DFT results

- Ni-Ag-Cu-Ga compound Ni2Ag3Cu2Ga (space group Pmmm), (001)-plane biaxial strain: -2%: vdW-DF-cx density of states at the Fermi level 0.301 states/eV per atom
- AlGaP2 (space group P3m1): GLLB-SC hole mass (harmonic mean over directions) 0.363 m_e
- GePd2Pt2Si (space group P-6m2): GGA-PBE energy of formation -0.32 eV per atom
- InGaN2 (indium gallium nitride) (space group P-4m2): B3LYP theoretical band gap 1.65 eV [expt.: In0.5Ga0.5N (alloy, wurtzite, P63mc): band gap 1.75 eV (film, 295 K, optical absorption)]
- Ta2NbW2C5 (tantalum niobium tungsten carbide) (space group R-3m): GGA-PBE density of states within about 0.2 eV of the Fermi level 0.324 states/eV per atom
- Co-Ni-Cu compound Co2NiCu (space group Pmm2): GGA-PBE density of states within about 0.2 eV of the Fermi level 1.006 states/eV per atom, mean Fermi velocity 2.693 10⁵ m/s, spin polarisation near the Fermi level -69.09 %, largest spin moment on one atom 1.696 μB
- InGa2Sb2As (space group Imm2): GGA-PBEsol (remark: doubtful) shear modulus (Hill average) 28.40 GPa, Young's modulus (Hill average) 72.31 GPa, Poisson's ratio (Hill average) 0.273, Vickers hardness (empirical estimate) 4.289 GPa, longitudinal speed of sound in a polycrystal 4.036 km/s, transverse speed of sound in a polycrystal 2.256 km/s
- Mg2SnSiAs4 (space group I-4), -3% biaxial strain in the (110) plane, other dimensions held: GGA-PBE (remark: doubtful: it includes the strain energy of another functional's geometry) energy relative to the unstrained cell 48.67 meV/atom
- InGaO3 (indium gallium oxide) (space group I4/mcm): MACE-MPA-0 (machine-learned potential) energy of formation -1.61 eV per atom
- W2Mo3N5 (tungsten molybdenum nitride) (space group P-6m2), (0001)-plane biaxial strain: +0.8%: GGA-PBEsol (remark: doubtful) density of states within about 0.2 eV of the Fermi level 0.577 states/eV per atom, energy relative to the unstrained cell 2.571 meV/atom
- S2SeZn3 (space group Imm2), (010)-plane biaxial strain: -2%: revPBE volume 21.3 Å³ per atom
- TiNb7N8 (titanium niobium nitride) (space group Cmmm): PET-OMAD-S (machine-learned potential) volume 10.4 Å³ per atom
- Ni-Cu-Al compound NiCuAl2 (space group P4/mmm): SevenNet-0 (machine-learned potential) (remark: doubtful: it relaxed to a cell whose proportions differ from the given one's by over 8%) shear modulus (Hill average) 26.33 GPa, Young's modulus (Hill average) 73.01 GPa, elastic constant C11 163.9 GPa, elastic constant C12 120.3 GPa, elastic constant C13 96.35 GPa, elastic constant C33 97.14 GPa
- Sn2S3Se (space group P3m1): PBE0@PBE theoretical smallest direct gap 2.462 eV
- Co-Pt-Cu compound Co3Pt2Cu3 (space group P4mm): EAM (force field) bulk modulus 174 GPa
- wurtzite gallium arsenide: DFT-LDA elastic Debye temperature 340.4 K [expt.: GaAs (F-43m): Debye temperature 344 K (0 K)]
- PbHgSe2 (lead mercury selenide), two-dimensional structure, in-plane εxx = εyy = +0.75%: GLLB-SC mean electron mass 0.06 electron masses
- AgY2Ge2 (silver yttrium germanide) (space group P4/mbm), (100)-plane biaxial strain: +2%: GGA-PBEsol volume 21.9 Å³ per atom
- HfGeSi4N8 (space group Pm), +2.25% uniaxial strain along [010]: HSE06@PBE theoretical smallest direct gap 4.305 eV
- AsIn3N2 (space group Imm2), (001)-plane biaxial strain: +1%: SevenNet-l3i5 (machine-learned potential) volume 19.8 Å³ per atom
- Nd2GaScO6 (neodymium gallium scandium oxide) (space group P4/mmm), external pressure of 10 GPa: DFT-LDA net moment 0.60 μB per atom
- Ag2As2HgMgS6 (space group P1), uniaxial [100] strain of +0.75%: r²SCAN longest distance from S to its first shell of neighbours 2.890 Å, mean transverse strain -0.240 %
- HfSi3O8 (space group C2): GGA-PBE volume 16.6 Å³ per atom
- Au2BrCl (space group P4/mmm): HSE06+D3(BJ) theoretical band gap 0.00 eV
- zirconium titanate (space group Cmmm), uniaxial [001] strain of -0.75%: GGA-PBE lattice constant a 6.729 Å, lattice constant b 6.792 Å, lattice constant c 3.109 Å, density 4.746 g/cm³, mean distance to the nearest neighbour 2.005 Å, shortest distance from Ti to its first shell of neighbours 1.981 Å [expt.: unstrained ZrTiO4 (orthorhombic, Pbcn): density 5.15 g/cm³ (theoretical density from unit cell)]
- Ti (space group Im-3m): r²SCAN density of states within about 0.2 eV of the Fermi level 2.222 states/eV per atom, mean Fermi velocity 3.029 10⁵ m/s
- Ti2HfCN2 (space group P3m1), +2.4% biaxial strain in the (0001) plane: GGA-PBEsol volume 10.6 Å³ per atom
- LaRh3Si2 (lanthanum rhodium silicide) (space group P6/mmm): PET-MAD-S 1.6 (machine-learned potential) (remark: without LO-TO splitting) top optical phonon 377 cm⁻¹
- MgZn2O3 (magnesium zinc oxide) (space group P3m1), under biaxial strain of +1.5% in the (0001) plane, other dimensions fixed: GGA-PBE mean distance to the nearest neighbour 2.013 Å, shortest distance from O to its first shell of neighbours 2.008 Å, longest distance from O to its first shell of neighbours 2.031 Å
- Cr3CuN (chromium copper nitride) (space group Pm-3m): DFT-LDA density of states within about 0.4 eV of the Fermi level 1.195 states/eV per atom
- alpha-ditungsten carbide (space group P-3m1), (0001)-plane biaxial strain: +1.6%: GGA-PBEsol lattice constant a 3.080 Å, lattice constant c 4.579 Å, density 16.76 g/cm³, mean distance to the nearest neighbour 2.121 Å, shortest distance from W to its first shell of neighbours 2.121 Å, longest distance from W to its first shell of neighbours 2.121 Å [expt.: unstrained W2C (Cd(OH)2 type, P-3m1): a = 2.98, c = 4.71 Å (electron diffraction); unstrained W2C (Mo2C type, P-3m1): density 17.2 g/cm³ (pycnometer)]
- Au2Ge2Te5 (space group P-3m1): r²SCAN (remark: doubtful) density of states within about 0.2 eV of the Fermi level 0.392 states/eV per atom